When the yttrium germanide Y2Ge (P-62m) (compare: mixture) is calculated with RPBE, the volume V from the Hammer–Hansen–Nørskov functional (RPBE) is 26.68 Å3/atom, the RPBE enthalpy of formation ΔHf at 0 K is -0.651 eV/atom and the maximum local magnetic moment (RPBE) is 0.48 Bohr magnetons.
We ran RPBE on calcite LuBO3 (R-3c) (compare: structure) and found that its volume V from the Hammer–Hansen–Nørskov functional (RPBE) is 11.93 Å3/atom and its RPBE enthalpy of formation ΔHf at 0 K is -2.904 eV/atom. Measurements on it find a volume of 11.31 Å³/atom (diffraction).
When Ge1 S5 Sc6 (C2/m) (compare: mixture) is calculated with RPBE, the volume V from the Hammer–Hansen–Nørskov functional (RPBE) is 18.91 Å3/atom and the RPBE enthalpy of formation ΔHf at 0 K is -1.620 eV/atom.
When Ti5NbC4 (C2/m) (compare: mixture) is calculated with RPBE, the volume V from the Hammer–Hansen–Nørskov functional (RPBE) is 12.60 Å3/atom, the RPBE enthalpy of formation ΔHf at 0 K is -0.665 eV/atom and the maximum local magnetic moment (RPBE) is 0.00 Bohr magnetons.
We ran RPBE on the zirconium cobalt arsenide Zr6CoAs2 (P-62m) (compare: mixture) and found that its volume V from the Hammer–Hansen–Nørskov functional (RPBE) is 19.86 Å3/atom and its RPBE enthalpy of formation ΔHf at 0 K is -0.700 eV/atom.
We ran RPBE on the Ta-Cu-Ga compound Ta2CuGa3 (P6_3/mmc) (compare: mixture) and found that its volume V from the Hammer–Hansen–Nørskov functional (RPBE) is 15.37 Å3/atom and its RPBE enthalpy of formation ΔHf at 0 K is -0.180 eV/atom.
When B1 Hf5 N4 (I4/m) (compare: mixture) is calculated with RPBE, the volume V from the Hammer–Hansen–Nørskov functional (RPBE) is 12.42 Å3/atom and the RPBE enthalpy of formation ΔHf at 0 K is -1.359 eV/atom.
When the calcium palladium arsenide CaPd2As2 (I4/mmm) (compare: mixture) is calculated with RPBE, the volume V from the Hammer–Hansen–Nørskov functional (RPBE) is 20.02 Å3/atom and the RPBE enthalpy of formation ΔHf at 0 K is -0.683 eV/atom.
When the lithium copper silicide LiCu2Si (Fm-3m) (compare: mixture) is calculated with RPBE, the volume V from the Hammer–Hansen–Nørskov functional (RPBE) is 12.35 Å3/atom and the RPBE enthalpy of formation ΔHf at 0 K is -0.205 eV/atom. Experiment gives it a volume of 12.04 Å³/atom (diffraction).
When the strontium molybdenum oxide Sr4MoO6 (R-3c) (compare: mixture) is calculated with RPBE, the volume V from the Hammer–Hansen–Nørskov functional (RPBE) is 15.98 Å3/atom, the RPBE enthalpy of formation ΔHf at 0 K is -2.332 eV/atom and the maximum local magnetic moment (RPBE) is 0.98 Bohr magnetons.
We ran RPBE on the zirconium titanium gallium carbide Zr2Ti2GaC3 (P6_3/mmc) (compare: mixture) and found that its volume V from the Hammer–Hansen–Nørskov functional (RPBE) is 13.91 Å3/atom and its RPBE enthalpy of formation ΔHf at 0 K is -0.759 eV/atom.
We ran RPBE on AuSi (Cmcm) (compare: mixture) and found that its volume V from the Hammer–Hansen–Nørskov functional (RPBE) is 23.71 Å3/atom and its RPBE enthalpy of formation ΔHf at 0 K is -0.087 eV/atom.